Calculations on BiNi2Ho2 (#65) with DFT-r2SCAN yield a V/N of 21 Å3/atom. With DFT-r2SCAN, we obtain for Al2O3 (Pna21) a V/N of 9 Å3/atom. Experimentally, it has a volume of 9.03 Å³/atom (diffraction). Calculations on pyrite-type GeN2 with DFT-HSE06 yield a computed bandgap energy of 3.9 eV. Calculations on AlInO3 (#194) with DFT-HSE06 yield a V/N of 11 Å3/atom.